Computed values

Q: What does PET-OMat-S (machine-learned potential) give for Ti₂IrGe₅ (C222)?
A: The min. optical phonon freq. at Γ (imag. as negative) is 34.24 1/cm.

Task: estimate the SOGGA11-X result for CsAlSi (P6̄m2).
Answer: mean atomic volume 32.6 Å³ per atom

Q: What does hybrid DFT (HSE06) give for GaBP₂ (P3m1) ((0001) biaxial strain, ε = -1.5%)?
A: The lattice parameter along the a axis is 3.452 Å, the c-axis lattice parameter is 11.90 Å, the volumetric mass density is 3.853 g cm⁻³, the mean nearest-neighbor separation is 2.091 Å, the minimum first-shell distance around P is 1.972 Å and the maximum first-shell bond length around phosphorus is 2.347 Å.

Task: estimate the DFT (LDA) result for Nb₃Ta₄Mo (P4/mmm).
Answer: near-Fermi-level density of states (DOS, window half-width ≈ 0.2 eV) 1.264 states/eV per atom

Q: What does LDA+SOC give for L10 NiFe ((110) biaxial strain, ε = +1%)?
A: The net spin moment is 1.58 Bohr magnetons per atom.
In experiments on unstrained Fe0.5Ni0.5 (alloy, Fm-3m), the saturation moment per atom is 1.65 μB (magnetisation).

Q: What does PET-MAD-S 1.6 (machine-learned potential) give for TaV5 (P-3m1)?
A: The bulk modulus B0 is 146 GPa.

Q: What does DFT (r2SCAN) give for Tl₂AsF₅ (I4mm)?
A: The computed Eg^dir is 4.176 eV.

Task: estimate the DFT (r2SCAN) result for PbCaS2 (R-3m).
Answer: hole effective mass (harmonic mean over directions) 0.347 m₀

Q: What does SevenNet-l3i5 (machine-learned potential) give for Ga₂SSe₂ (I4₁md)?
A: The stiffness matrix element C11 is 52.03 GPa, the stiffness matrix element C12 is 14.81 GPa, the stiffness matrix element C13 is 9.37 GPa, the stiffness matrix element C33 is 40.62 GPa, the stiffness matrix element C44 is 13.86 GPa and the highest Γ-point phonon frequency of the simulation cell is 362.0 1/cm.

Q: What does hybrid DFT (HSE06) give for CaCu₂In (Fm3̄m)?
A: The computed Eg is 0.00 eV.

Task: estimate the optB86b-vdW result for ordered Sn₀.₂Ge₀.₈Se₀.₈Te₀.₂ (R3m).
Answer: formation enthalpy -0.29 eV atom⁻¹

Task: estimate the TM result for AlB4N5 (I-4).
Answer: hole effective mass (harmonic mean over directions) 0.591 m₀